LDA run on GeNi5S2 (I4/mmm), neutral Ge(S) defect, cell size N_atoms = 32 finished: electronic density of states near the Fermi level (within about 0.4 eV) = 0.566 states/eV per atom
r2SCAN run on PS3Sn (R-3), freestanding sheet, 3 ML finished: electron affinity χ = 4.10 eV
r2SCAN run on TaPt (P4/mmm), (101) surface, 9.2 Å film finished: electronic density of states near the Fermi level (within about 0.2 eV) = 0.733 states/eV per atom
PBEsol run on manganese monoboride (Cmcm), (001) slab, thickness t = 13.2 Å finished: magnetization M = 0.91 μB/atom
PBEsol run on intermetallic MgTiTa (P4/nmm) finished: C33 = 84.42 GPa, C44 = 64.44 GPa, Poisson's ratio (Voigt–Reuss–Hill average) = 0.272
MACE-MPA-0 (machine-learned potential) run on manganese rhodium cobalt silicide MnRhCoSi (F-43m) finished: mean atomic volume = 12.4 Å³ per atom
PET-OMat-S (machine-learned potential) run on intermetallic ScV3Ir12 (Im-3m) finished: mean atomic volume = 14.4 Å³ per atom
r2SCAN run on BPSe4 (I-4), neutral P interstitial, 30-atom cell, from the pure elements finished: energy of formation = 2.04 eV
HSE06 run on intermetallic Ti2ZnAl3, (100)-oriented film, approximately 8 Å thick, indexed in the ordered unit cell, with Sn on the outermost Al sites finished: electronic density of states near the Fermi level (within about 0.2 eV) = 0.415 states/eV per atom
r2SCAN run on intermetallic Mg4Pt5Cu (P4/mmm) finished: unit-cell parameter a = 2.951 angstrom, c-axis length = 17.25 angstrom
PBEsol run on C4SiTa4Ti3 (P3m1) finished: electronic density of states near the Fermi level (within about 0.4 eV) = 0.480 states/eV per atom
HISS run on zinc diphosphide (Pna2_1), (010) slab, thickness t = 5.1 Å finished: calculated bandgap = 0.00 eV [experiment: bulk ZnP2 (P41212): band gap 2.14 eV (300 K, indirect absorption edge)]
HSE06+D3 run on As2F12Zn (P-1) finished: calculated bandgap = 6.84 eV
HSE06 run on LaYBi2 (R-3m), Si substituting for Bi, 1 in 14 finished: substitutional energy = 1.52 eV
PBEsol run on potassium gold chloride KAuCl2 (C2/m), (100) slab, thickness t = 8.1 Å (remark: doubtful) finished: film thickness measured between the outermost atomic centers = 5.963 angstrom
optB88-vdW run on ordered Ta0.75Nb0.25Ru3 (Im-3m) (remark: doubtful: it includes the strain energy of another functional's geometry) finished: mixing energy relative to NbRu3 and TaRu3 in the Pm-3m structure = -0.666 meV per atom